Simulation summary

HSE06 predicts that orthorhombic Sb$_{4}$N$_{6}$S (Pnnm) has a calculated direct gap E$_{g}$,dir of 1.770 eV, a VRH shear modulus G of 20.46 GPa, a VRH Young's modulus of 53.18 GPa, a ν$_{H}$ of 0.299, a longitudinal acoustic velocity (polycrystalline average) of 4.129 km s⁻¹ and a speed of sound (shear waves, polycrystal) of 2.209 km s⁻¹. MACE-MPA-0 (machine-learned potential) gives monoclinic GaZnCuSe$_{3}$ (Cm) a ΔH$_{f}$ of -0.53 eV atom⁻¹. rVV10 predicts that triclinic C$_{10}$H$_{8}$Br$_{2}$Cl$_{2}$N$_{2}$Pt (P$\bar{1}$) (pressure: 4 GPa) (remark: without LO-TO splitting) has a maximum zone-center phonon frequency (no LO-TO splitting) of 3157 cm-1. r2SCAN gives tetragonal PtPdSi (P4/nmm) a ΔH$_{f}$ of -0.71 eV atom⁻¹. vdW-DF2 predicts that La2NiIn4Ge2 (I4/mmm) has a DOS near E$_{F}$ (about ±0.2 eV) of 0.543 states/eV per atom. Measurements on Fe3Ge (P63/mmc) find an ordered moment of 2 μB (hexagonal kagome, Mn3Sn type, for Fe). LDA gives D019 Fe$_{3}$Ge a DOS near E$_{F}$ (about ±0.2 eV) of 1.321 states/eV per atom, a spin polarization around the Fermi energy of -12.44 % and a maximum atom-resolved spin moment of 1.574 μB. MACE-MPA-0 (machine-learned potential) predicts that Co3Ag2Cu2 (Cm) has a softest optical mode frequency at q = 0 (negative if unstable) of 69.43 cm-1. HSE06 gives monoclinic BiNdO$_{2}$Te (P2$_{1}$/m) an onset of the high-absorption region (α ≥ 10/μm) of 2.644 eV, a reflectance at 589 nm of 25.10 %, a RI at 589 nm of 3.008, an extinction coefficient at 589 nm of 0.000, a RI at 193 nm of 2.506 and an extinction coefficient at 193 nm of 2.283.